{"formula": "CaYPt₂", "sg": "P4/mmm", "case": "(110) surface plane, film 7.3 angstroms in thickness", "xc": "vdW-DF-C09", "vacuum work function [eV]": 3.01}
{"formula": "GdLa₂O₃", "case": "(10-10)-oriented film, thickness: approx. 9 Å, indexing: ordered cell, substitution: Y for outermost La", "xc": "HSEsol", "total magnetic moment per atom [μ_B/atom]": 1.19}
{"formula": "PtAg", "sg": "Pmmn", "case": "(010) surface plane, film 11.8 angstroms in thickness", "xc": "HSEsol+SOC", "remark": "doubtful: the cells may differ in a second way, such as a distortion that only some of them made, so their differences needn't come from the stated change", "vacuum work function [eV]": 5.07}
{"formula": "LaRh₆Si₃Sb", "sg": "P-6m2", "case": "point defect v_Si⁰, 33-atom simulation cell", "xc": "r²SCAN", "average outward relaxation of the first-neighbor shell around the defect [Å]": -0.006, "displacement d_max of the most displaced host atom [Å]": 0.214}
{"formula": "TaCo₃", "sg": "I4/mmm", "case": "(100) surface plane, film 5.4 angstroms in thickness", "xc": "r²SCAN", "calculated electronic band gap [eV]": 0.00}
{"formula": "AlB2-type TiB2", "sg": "P6/mmm", "case": "In substituting for Ti, 1 in 8", "xc": "MACE-MPA-0 (machine-learned potential)", "substitution energy E_sub [eV]": 6.63}
{"formula": "VRhAs", "sg": "Pnma", "xc": "r²SCAN", "electronic density of states near the Fermi level (within about 0.4 eV) [states/eV per atom]": 0.678, "near-E_F spin polarization [%]": 19.45, "max. atomic spin moment m_s [μB]": 1.650}
{"formula": "CaPdPtGe2", "sg": "I-4m2", "xc": "r²SCAN", "electronic density of states near the Fermi level (within about 0.2 eV) [states/eV per atom]": 0.482}
{"formula": "Heusler MnFe₂Si", "case": "point defect In_Fe, 25% In doping", "xc": "DFT-LDA", "electronic density of states near the Fermi level (within about 0.4 eV) [states/eV per atom]": 1.098, "near-E_F spin polarization [%]": 14.30, "total magnetic moment per cell [μB]": 5.466, "max. atomic spin moment m_s [μB]": 2.432}
{"formula": "W₂MoN₃", "sg": "C2", "xc": "HISS", "electronic density of states near the Fermi level (within about 0.4 eV) [states/eV per atom]": 0.440}
{"formula": "KIrS₂", "case": "(11-20)-oriented film, thickness: approx. 11 Å, indexing: ordered cell", "xc": "sX-LDA", "CBM depth below vacuum [eV]": 2.98}
{"formula": "W₃MoS₅Te₃", "sg": "P3m1", "case": "point defect Bi_Te (site 1 of 3), on 1 of 9 sublattice sites", "xc": "rVV10", "substitution energy E_sub [eV]": 0.89}
{"formula": "Ga₅AlAs₅Sb", "sg": "Cm", "case": "point defect Bi_Sb, on 1 of 4 sublattice sites", "xc": "DFT-LDA", "remark": "doubtful: it includes the strain energy of another functional's geometry", "substitution energy E_sub [eV]": 0.56}
{"formula": "AgCrTe₂", "sg": "R-3m", "xc": "r2SCAN+rVV10", "electronic density of states near the Fermi level (within about 0.2 eV) [states/eV per atom]": 0.091, "near-E_F spin polarization [%]": 85.74, "max. atomic spin moment m_s [μB]": 3.225}
{"formula": "CrPt₁₂Sn₃", "sg": "P4/mmm", "case": "point defect Ir_Pt (site 2 of 5), on 1 of 24 sublattice sites", "xc": "PBEsol+DMFT", "largest persistent d-electron local moment in the paramagnet [μB]": 3.778, "largest instantaneous d-electron local moment [μB]": 3.958}
{"formula": "In₂Al₃P₃Sb₂", "sg": "R3m", "case": "(11-20) surface plane, film 4.2 angstroms in thickness", "xc": "HISS", "remark": "doubtful: it includes the strain energy of another functional's geometry", "γ_surf [J/m²]": 0.49}
{"formula": "Rb₂NbO₃F", "sg": "I4mm", "xc": "DFT-LDA", "remark": "doubtful", "CBM effective mass [m_e]": 0.40}
{"formula": "Cd₃Zn₂SeTe₄", "sg": "I-4m2", "xc": "GGA-PBEsol", "orientationally averaged effective hole mass (harmonic average) [m_e]": 0.150, "shear modulus (VRH average) [GPa]": 17.16, "Hill-averaged Young's modulus [GPa]": 45.84, "C11 [GPa]": 74.03, "C12 [GPa]": 26.19}
{"formula": "ScMoB₂", "sg": "Amm2", "case": "(010) surface plane, film 4.9 angstroms in thickness", "xc": "r²SCAN", "γ_surf [J/m²]": 3.25}
{"formula": "Pb4SnGeBr12", "sg": "C2/m", "xc": "rVV10", "bulk modulus K [GPa]": 19}
{"formula": "MgCd₂ZnS₄", "sg": "R3m", "case": "(11-20) surface plane, film 8.0 angstroms in thickness", "xc": "GGA-PBEsol", "γ_surf [J/m²]": 0.45}
{"formula": "LaPtPdIn", "sg": "R3m", "case": "point defect Cd_In, on 1 of 8 sublattice sites", "xc": "HISS", "electronic density of states near the Fermi level (within about 0.4 eV) [states/eV per atom]": 0.400}
{"formula": "Hg₇Se₂Te₅", "sg": "P1", "case": "substitutional vanadium on the Hg site (site 5 of 7), on 1 of 14 sublattice sites", "xc": "r²SCAN", "substitution energy E_sub [eV]": -0.43}
{"formula": "ordered PbS₀.₂Te₀.₈", "sg": "C2/m", "case": "(110) surface plane, film 8.5 angstroms in thickness", "xc": "PET-MAD-S 1.6 (machine-learned potential)", "γ_surf [J/m²]": 0.33}
{"formula": "metallic silver", "sg": "Fm-3m", "case": "point defect Ru_Ag, on 1 of 27 sublattice sites", "xc": "BLYP", "remark": "doubtful: it includes the strain energy of another functional's geometry", "substitution energy E_sub [eV]": 1.75}
{"formula": "Pd₂Al", "sg": "Pnma", "case": "(100) surface plane, film 5.4 angstroms in thickness", "xc": "HSE", "electronic density of states near the Fermi level (within about 0.2 eV) [states/eV per atom]": 0.396}
{"formula": "BaSr₇Pd₂Au₆", "sg": "Fmm2", "xc": "MACE-MPA-0 (machine-learned potential)", "transverse sound velocity v_t of the polycrystalline aggregate [km s⁻¹]": 1.516, "θ_D from elastic constants [K]": 161.6}
{"formula": "Sc₃Zn₄Si₂", "sg": "P-62m", "case": "(10-10) surface plane, film 16.7 angstroms in thickness", "xc": "HISS", "calculated electronic band gap [eV]": 0.00}
{"formula": "LaB₇C", "sg": "P-6m2", "xc": "optPBE-vdW", "V/N [Å³/atom]": 14.7}
{"formula": "chalcopyrite MgSnSb₂", "xc": "HSE", "lattice parameter along the a axis [Å]": 6.559, "length of lattice vector c [Å]": 12.88, "volumetric mass density [g/cm³]": 4.632, "mean NN distance [Å]": 2.822, "minimum interatomic distance [Å]": 2.822}
{"formula": "GdCo2Si2", "sg": "I4/mmm", "xc": "GGA-PBEsol", "lattice parameter along the a axis [Å]": 3.839, "length of lattice vector c [Å]": 9.740, "experiment": "a = 3.911, c = 9.803 Å (tetragonal ThCr2Si2 type, powder X-ray diffraction)"}
{"formula": "PbGe₃Te₁₂", "sg": "I4/mmm", "xc": "PET-MAD-S 1.6 (machine-learned potential)", "bulk modulus K [GPa]": 47}